DFT results

| Compound | Space group | Case | measured | Theory | Average volume per atom [A^3/atom] |
|---|---|---|---|---|---|
| TiHfSe4 | Imma | - | - | PBEsol | 22.9 |
| Cd2Bi2O7 | C2/m | - | - | PBE | 17.5 |
| TlInN2 | P3m1 | (10-10) biaxial strain, ε = +2% | - | PET-MAD-S 1.6 (machine-learned potential) | 16.9 |
| defect chalcopyrite ZnIn2Se4 | - | - | volume = 26.60 Å³/atom (diffraction) | PBEsol | 26.3 |
| FeTaS4 | Cmmm | (001) biaxial strain, ε = +1% | - | PBE | 18.6 |
| Ta2NbCN2 | P-6m2 | - | - | PET-OMat-S (machine-learned potential) | 11.2 |
| V2O5 | I4/mmm | under 8 GPa pressure | V2O5 (Pmmn) at ambient pressure: volume = 12.65 Å³/atom (diffraction) | PBEsol | 14.4 |
| La2PtO4 | I4/mmm | - | - | PBE | 15.4 |
| ordered Hf0.5Ti0.5O2 | P2/c | uniaxially strained by +1% along [001] | - | MACE-MPA-0 (machine-learned potential) | 11.4 |
| ScInP2 | P4/mmm | - | - | r²SCAN | 20.0 |
| ordered Sn1.5Ge0.5SiN4 | Pm | (001) biaxial strain, ε = -3.6% | - | PET-MAD-S 1.6 (machine-learned potential) | 12.8 |
| W3MoS6Te2 | Pm | - | - | PBE+D3(BJ) | 19.3 |
| cubic AlP | - | under 6 GPa pressure | - | PET-MAD-S 1.6 (machine-learned potential) | 19.2 |
| PrMnCo | Ima2 | -1.2% biaxial strain in the (001) plane | - | PBE | 15.7 |
| Co7Si4 | P-6m2 | - | - | MACE-MPA-0 (machine-learned potential) | 11.4 |
| B2 CoGa | - | - | volume = 11.98 Å³/atom (diffraction) | MACE-MPA-0 (machine-learned potential) | 12.0 |
| BaNi2PAs | I4mm | (001) biaxial strain, ε = +0.5% | - | PBEsol | 18.7 |
| Fe3TlS3 | P63/m | - | - | PET-OMat-S (machine-learned potential) | 19.2 |
| tetrataenite (NiFe) | - | - | volume = 11.49 Å³/atom (diffraction) | PBE | 11.4 |
| Ti7V | P-6m2 | (0001) biaxial strain, ε = +2% | - | MEAM (force field) | 17.5 |
| kesterite-type Cu2ZnSnSe4 | - | (001) biaxial strain, ε = -1.2% | unstrained Cu2ZnSnSe4 (I-42m): volume = 22.93 Å³/atom (diffraction) | PBE+D3(BJ) | 23.1 |
| Sc4GaN5 | C2/m | - | - | PET-MAD-S 1.6+D3(BJ) (machine-learned potential) | 10.8 |
| PbRu3O8 | C2/m | uniaxially strained by -1% along [001] | - | GFN1-xTB (tight binding) | 11.8 |
| MgPbO3 | R3c | - | - | MACE-MPA-0 (machine-learned potential) | 12.5 |